Computed values

1. CeNi$_4$Si [No. 65]: DFT (PBE) (remark: doubtful) N(E) within ~0.2 eV of E$_F$ 1.043 states/eV per atom
2. ordered Ge$_{0.7}$Si$_{0.3}$ [No. 160]: PET-MAD-S 1.6 (machine-learned potential) bulk modulus B$_0$ 71 GPa
3. Al$_6$AsP$_5$ [No. 156], under biaxial strain of +1% in the (0001) plane: CHGNet 0.3.0 (machine-learned potential) volume 21.4 Å³ per atom
4. B3 HfN, under an applied pressure of 5 GPa: DFT-LDA (remark: doubtful) average Fermi velocity 7.502 10⁵ m/s
5. t-LaO$_4$V, under biaxial strain of +1% in the (100) plane: r2SCAN meta-GGA lattice constant c 6.615 Å, density 4.559 g cm⁻³, avg. NN distance r$_{NN}$ 1.842 Å, smallest first-neighbour distance of lanthanum 2.456 Å, longest La bond length in the first coordination shell 2.582 Å, perpendicular strain ε$_⊥$ along the (100) normal -0.581 % [expt.: unstrained LaO4V (I41/amd): a = 7.458, c = 6.542 Å (X-ray diffraction)]
6. baddeleyite-type O$_2$Ti [No. 14], under biaxial strain of +3% in the (100) plane: WC (remark: doubtful: it includes the strain energy of another functional's geometry) strain energy per atom 17.80 meV per atom
7. epsilon-Ti2N [P42/mnm], -0.5% biaxial strain in the (001) plane: DFT (PBE) lattice parameter along the a axis 4.930 Å, lattice constant c 3.042 Å, density 4.929 g cm⁻³, avg. NN distance r$_{NN}$ 2.069 Å, smallest first-neighbour distance of titanium 2.069 Å, longest Ti bond length in the first coordination shell 2.079 Å [expt.: unstrained Ti2N (P42/mnm): density 4.91 g/cm³ (X-ray density); unstrained Ti2N (rutile, P42/mnm): a = 4.945, c = 3.034 Å]
8. Sr2Zr2OSe5 [Amm2], at 3 GPa: DFT (PBE) lattice parameter along the a axis 6.148 Å, b 7.051 Å, lattice constant c 11.55 Å, density 5.099 g cm⁻³, avg. NN distance r$_{NN}$ 2.592 Å, smallest first-neighbour distance of strontium 3.191 Å
9. ordered Zr$_{0.75}$Hf$_{0.25}$O$_2$ [No. 38]: DFT (PBEsol) longest O bond length in the first coordination shell 2.078 Å
10. orthorhombic Cd$_2$O$_4$Sn: DFT (PBE) density 7.357 g cm⁻³, avg. NN distance r$_{NN}$ 2.152 Å, lattice parameter along the a axis 5.632 Å, b 10.10 Å, lattice constant c 3.233 Å, shortest interatomic distance involving Sn 2.078 Å [expt.: a = 5.546, b = 9.888, c = 3.193 Å (diffraction, on the paper's own axes)]
11. In4TeSeS2, sheet: DFT (PBEsol) (remark: doubtful) ionization potential 5.77 eV
12. Ca2NBr [R-3m], +2.25% biaxial strain in the (0001) plane: rev-vdW-DF2 strain energy per atom 8.905 meV per atom, mean in-plane stress (negative in compression) 3.087 GPa
13. CuGaS$_6$Ti$_2$ [No. 123]: r2SCAN meta-GGA (remark: doubtful) N(E$_F$) 0.423 states/eV per atom
14. face-centered cubic Pt: r2SCAN meta-GGA lattice parameter along the a axis 3.950 Å, density 21.03 g cm⁻³, avg. NN distance r$_{NN}$ 2.793 Å [expt.: a = 3.92 Å (cubic), density 21.45 g/cm³ (pure)]
15. Ag$_2$AuMg [No. 225]: DFT (PBE) volume 18.0 Å³ per atom
16. LaFePtGa2 [I-4m2]: MACE-MPA-0 (machine-learned potential) lowest q = 0 optical phonon frequency ν$_{opt}$ (minus sign if imaginary) 63.64 cm-1